Compound  Space group  Method  Computed energy band gap [eV]  experiment
NaInC₂O₆  #60  HSE06  5.62  -
Na5LiBi2  R-3m  r2SCAN+rVV10  0.34  -
potassium tetratungstate  #168  LDA  1.81  -
LaCI  C2/m  r2SCAN  0.00  band gap 0 eV (a metal, no gap)
BaMg2N2  P-3m1  an optimally tuned hybrid with spin-orbit coupling  2.08  -
CdSb2S3I2  C2/m  HSE06  1.86  -
CsCuO  Cmcm  HSE06  2.38  -
Cu₃KTe₂  #12  HSE06  1.15  -
zirconium nitride iodide  #15  HSE06  2.59  -
spinel cadmium aluminum selenide  -  an optimally tuned hybrid with spin-orbit coupling  2.80  CdAl2Se4 (I-4): band gap 2.95 eV (single crystal, 295 K, transmittance and reflectance)
Ta₃Ca₂LiO₁₀  #119  HSE06  3.71  -
ThH₂I₂  #164  HSE06  3.04  -
ScBiBa₂O₆  #225  HSE06  3.47  -
AgP₈I  #2  r2SCAN  0.92  -
BiLi₂SeBr₃  #156  HSE06  2.07  -
TaTiSe₄  #10  optB86b-vdW  0.00  -
Ga₅In₄Cs₃  #119  HSE06  0.41  -
rhombohedral PbZrO3  R3m  DD-r2SCANH with spin-orbit coupling  4.44  -
Pa₂CaN₄  #63  HSE06  1.91  -
cesium dibromochloride  #62  r2SCAN+rVV10  2.61  -
RbSe  #189  HSE06  1.87  -
RhThSb  #160  r2SCAN  0.00  -
NbHS₂  #194  HSE06  2.29  -
MoCrF₆  #148  r2SCAN+U  3.07  -
ZrCuSiAs-type MnLaAsO  -  HSE06  1.74  band gap 1.0 eV (approximate)
karrooite (magnesium dititanate)  -  DD-r2SCANH  5.20  band gap 3.4 eV (pseudobrookite)
Tl₂NaF₃  #139  HSE06  3.80  -
ZnZr(BO3)2  R-3  r2SCAN+rVV10  4.58  -
BN₉  #146  HSE06  5.05  -
CsTlCl2  Fm-3m  DD-r2SCANH with spin-orbit coupling  5.70  -
SnRbCsO₃  #15  HSE06  3.77  -
LiCrHf2N4  I-4m2  r2SCAN  0.77  -